DFT results

Within DFT-PBE, HfMn4P2 (hafnium manganese phosphide) (Pmn2_1, no. 31) is found to have an a-axis length of 3.645 Å, a unit-cell parameter b of 6.857 Å and a c of 6.854 Å. HfSn2SiO8 (Pmmm, no. 47) ((001) plane strained biaxially by +2%) was studied in DFT-PBEsol, where its V/N equals 11.6 Å^3/atom. BaO (P4/nmm) was studied in DFT (LDA), where its V/N equals 19.2 Å^3/atom. intermetallic FeCoPt3Ni3 (Pmm2, no. 25) was studied in PET-OMat-S (machine-learned potential), where its bulk modulus B_0 equals 143 GPa. Within DFT-PBE, intermetallic Ag2Bi (P6/mmm, no. 191) (remark: without LO-TO splitting) is found to have a top zone-centre optical mode of 120 cm^-1. Within DFT (LDA), Ga3AsSb2 (I-4m2, no. 119) (biaxially strained by +3% in the (001) plane, cell otherwise fixed) is found to have a mean in-plane stress σ_∥ (positive = tensile) of 3.566 GPa. Bi2ScAlO6 (bismuth scandium aluminum oxide) (P4/mmm, no. 123) was studied in DFT-r2SCAN, where its conduction-band effective mass equals 0.19 m_0. Nb3W3C5 (Cm) (+0.8% biaxial strain in the (001) plane) was studied in DFT-r2SCAN, where its longest Nb bond length in the first coordination shell equals 2.288 Å and its strain along the (001) plane normal equals -0.573 %. ordered Hf0.25Zr0.75Se2 (P-3m1, no. 164) (biaxially strained by +1.6% in the (0001) plane, cell otherwise fixed) was studied in PBE+D3(BJ), where its lowest optical phonon frequency at Γ (imaginary shown as negative) equals 57.02 cm^-1. ZrGe3O8 (P2/c, no. 13) (P2/c ordering, 25% unlike pairs) was studied in SCAN (remark: doubtful: it includes the strain energy of another functional's geometry), where its energy relative to the ordered C222 structure equals -19.86 meV per atom. Within DFT-PBE, Ca2SiN2Cl2 (C2/m, no. 12) (pressure: 2 GPa) is found to have a V/N of 19.4 Å^3/atom. Zr3N4 (zirconium nitride) (I-43d, no. 220) was studied in r²SCAN+rVV10, where its conduction-band effective mass equals 0.60 m_0. Hf4TiC2N3 (R3m, no. 160) was studied in PET-MAD-S 1.6 (machine-learned potential), where its ΔH_f equals -1.63 eV per atom. Within MACE-MPA-0 (machine-learned potential), GaAl2N2As (Imm2, no. 44) is found to have a lowest optical phonon frequency at Γ (imaginary shown as negative) of 125.7 cm^-1. A sheet of ZrTiSe4 (+1.6% biaxial strain in its plane) was studied in PBE+SOC, where its density of states at the Fermi level equals 0.078 states/eV per atom. Sc2O3 (R-3c) (-2% uniaxial strain along [1-100]) was studied in DFT-PBEsol, where its V/N equals 11.4 Å^3/atom. In experiments on unstrained Sc2O3 (Ia-3), the volume is 11.92 Å³/atom (diffraction).